ordered Sn₀.₅Ge₀.₅Se₀.₅Te₀.₅ [Pm, No. 6], at a pressure of 1.5 GPa
functional: rev-vdW-DF2
longest distance from Ge to its first shell of neighbours: 2.788 Å
change in volume: -4.618 %

Mo₂WTiSe₆Te₂ [Cm, No. 8], biaxial ε∥ = +1%, (100) plane
functional: PBE+D3(BJ)
volume: 21.4 Å³/atom

MgSc2S4 [Fd-3m], started as I-42d
functional: r2SCAN meta-GGA
energy of formation: -2.07 eV/atom

Sc4InN5 [R-3m]
functional: DFT (PBE)
computed band gap: 0.47 eV

Ag₅PS₄Cl₂ [Amm2, No. 38], biaxial ε∥ = +0.8%, (010) plane
functional: DFT-LDA
volume: 19.8 Å³/atom
experimental value: unstrained Ag5PS4Cl2 (Amm2): volume 21.53 Å³/atom (diffraction)

ordered W₀.₇₅Mo₀.₂₅Se₂ [Pmm2, No. 25], biaxial ε∥ = +1.5%, (010) plane
functional: CHGNet 0.3.0+D3(BJ) (machine-learned potential)
energy relative to the unstrained cell: 5.104 meV/atom
mean in-plane stress, positive in tension: 2.752 GPa

Zn₂PdTi [Fm3̄m, No. 225], uniaxially strained by +2.4% along [110]
functional: PET-MAD-S 1.6 (machine-learned potential)
volume: 14.4 Å³/atom

ordered SnS₀.₅Se₀.₅ [Pmn2₁, No. 31]
functional: rev-vdW-DF2
volume: 25.9 Å³/atom